Experimentally, CuNbO3 (C2/m) has a = 9.499, b = 8.439, c = 6.768 Å (powder X-ray diffraction, on the paper's own axes). Calculations on CuNbO3 (C2/m) (+3% (100) biaxial strain) with DFT (r2SCAN) yield an a-axis lattice constant of 9.422 angstrom, a b-axis lattice constant of 8.806 angstrom, a unit cell dimension c of 6.948 angstrom, a theoretical density of 4.716 g/cc, a mean NN distance of 1.844 angstrom and a minimum distance from O to its nearest neighbors of 1.791 angstrom.
With PBEsol+DMFT, we obtain for LiTaRuGe (F-43m) a largest persistent d-electron local moment in the paramagnet of 0.000 μ_B and a largest instantaneous d-shell magnetic moment of 1.463 μ_B.
With HSE06+D3(BJ), we obtain for C4S6 (P21/c) (remark: without LO-TO splitting) a highest-frequency Γ mode without LO–TO splitting of 1489 cm⁻¹.
With PET-OMat-S (machine-learned potential), we obtain for Ti6Al2P (P-62m) a mean atomic volume of 16.4 Å^3/atom.
With rev-vdW-DF2, we obtain for Ti2CuAl (Amm2) a density of states within about 0.2 eV of the Fermi energy of 1.251 states/eV per atom and an average electron speed at the Fermi level of 1.895 10⁵ m/s.
With MACE-MPA-0 (machine-learned potential), we obtain for TiMnRhSn (F-43m) (lattice parameters set to TiMnCoSn values) a lowest zone-center optical phonon frequency (negative if imaginary) of 209.3 cm⁻¹.
With DFT (PBEsol), we obtain for Sb3Al2PAs4 (R3m) a density of states within about 0.2 eV of the Fermi energy of 0.314 states/eV per atom.
Calculations on RbSiH2 (C2) (+2% (100) biaxial strain) with MS0 yield a mean atomic volume of 25.3 Å^3/atom.
Calculations on MnCo2AgN (P4/mmm) with PET-OMat-S (machine-learned potential) yield an elastic modulus C44 of 60.28 GPa, a Poisson's ratio νH in the Hill approximation of 0.297, a longitudinal acoustic velocity (polycrystalline average) of 5.457 km/s, a polycrystalline shear wave velocity of 2.933 km/s and a Debye temperature derived from elastic moduli of 430.8 K.
With DFT (r2SCAN), we obtain for wurtzite cadmium monoxide (P6_3mc) (+4.5% biaxial strain parallel to (10-10), zero out-of-plane strain) an E_strain of 40.45 meV per atom and an avg. in-plane stress (+ = tension) of 8.166 GPa.
With BLYP, we obtain for Rb2PdAgF6 (Fm-3m) (remark: doubtful: it includes the strain energy of another functional's geometry) a formation energy of -2.19 eV/atom.
With LDA (VWN), we obtain for Ba2ZnTe2F2 (P-4m2) (+3.38% shear strain between [001] and [100]) a calculated band gap of 1.37 eV.
Calculations on α-elemental tin (Fd-3m) (-1% (110) biaxial strain) with mBEEF yield a density of states within about 0.2 eV of the Fermi energy of 0.043 states/eV per atom, an E_strain of 2.697 meV per atom and an avg. in-plane stress (+ = tension) of -1.044 GPa.
With PET-OMAD-S (machine-learned potential), we obtain for Mg4Au4Al3Ga (P-43m) a polycrystalline shear wave velocity of 1.841 km/s and a Debye temperature derived from elastic moduli of 228.3 K.
With hybrid DFT (HSE06), we obtain for Ta5NbC4 (P4/m) a mean atomic volume of 11.9 Å^3/atom.
When Mg2SiO4 (forsterite, Pnma) at ambient pressure is measured, the band gap is 8.7 eV (300 K, normal-incidence specular reflectance). Calculations on dimagnesium silicate (Mg2SiO4) (Cmc2_1) (at p = 20 GPa) with PBE0 yield a calculated direct gap Eg,dir of 8.572 eV.
With DFT (r2SCAN), we obtain for CaPt3Si (I4mm) a ρλ along the c-axis of 33.51 10⁻¹⁶ Ω m².
With DFT (PBEsol), we obtain for BaIrSiO6 (P312) (remark: doubtful) an elastic modulus C44 of 34.85 GPa, a Poisson's ratio νH in the Hill approximation of 0.342, a longitudinal acoustic velocity (polycrystalline average) of 5.184 km/s, a polycrystalline shear wave velocity of 2.538 km/s and a Debye temperature derived from elastic moduli of 354.7 K.
Calculations on Ti6Sc2O (P-3m1) with DFT (r2SCAN) yield a calculated band gap of 0.00 eV.
With DFT (PBEsol), we obtain for Lu2PtAl (Amm2) a theoretical density of 11.04 g/cc, a mean NN distance of 2.695 angstrom, an a-axis lattice constant of 3.834 angstrom, a b-axis lattice constant of 4.164 angstrom, a unit cell dimension c of 10.78 angstrom and an avg. NN distance at the Lu site (7 neighbors) of 3.015 angstrom.
With SevenNet-l3i5 (machine-learned potential), we obtain for SrMgAgAl2 (Imm2) a K0 of 47 GPa.
Calculations on Na2HgSnS4 (I-4) with rev-vdW-DF2 yield a mean atomic volume of 27.5 Å^3/atom.
Calculations on ZrNbTiN3 (P6_322) with DFT (LDA) yield a formation energy of -1.61 eV/atom.
Calculations on In4AlAs2NSb2 (Cm) with DFT (LDA) (remark: doubtful: it includes the strain energy of another functional's geometry) yield a mixing energy relative to In4AlAs3Sb2 and In4AlN3Sb2 in the Cm structure of 73.93 meV per atom.
With DFT (r2SCAN), we obtain for CoTe5 (P2/m) (at p = 1 GPa) (remark: without LO-TO splitting) a highest-frequency Γ mode without LO–TO splitting of 213 cm⁻¹.
With SevenNet-l3i5 (machine-learned potential), we obtain for Hf2Mn3Fe (R-3m) (uniaxial [0001] strain of +1%) (remark: without LO-TO splitting) a highest-frequency Γ mode without LO–TO splitting of 269 cm⁻¹.
With rVV10, we obtain for SnHgSe2 (Pmmn) a formation energy of -0.16 eV/atom.
Calculations on Sb4S3SeTe2 (R3m) (applied [11-20]–[1-100] shear of +3.6%) with r²SCAN+D3(BJ)-ATM yield an E_strain of 2.642 meV per atom and a shearing stress of 0.849 GPa.
Calculations on CsScCdF6 (P312) with DFT (LDA) yield a CBM effective mass of 0.64 m_0.
With B1WC, we obtain for CsKRbIrH6 (F-43m) a calculated band gap of 4.42 eV.
Calculations on B3NP2 (Imm2) (uniaxial [010] strain of -1.5%) with DFT (LDA) yield a mean atomic volume of 9.3 Å^3/atom.
Calculations on YInS3 (Pnma) with DFT (r2SCAN) yield a low-frequency dielectric constant of 23.8.